DFT results

[PBEsol] CrCuS2 (R3m): largest spin moment on one atom = 2.599 μB; vs measured: ordered moment = 2.37 μB (for Cr, by neutron diffraction)
[PBEsol] SnHfSe4 (P-4m2): volume = 24.3 Å³ per atom
[GW (G₀W₀@PBE)] Mg2ZnO3 (P-3m1), -1% uniaxial strain along [0001]: calculated smallest direct gap = 5.228 eV
[HSE06@PBE] ordered In0.5Al0.5Sb (P3m1), under uniaxial strain of +0.75% in the [11-20] direction: calculated smallest direct gap = 0.947 eV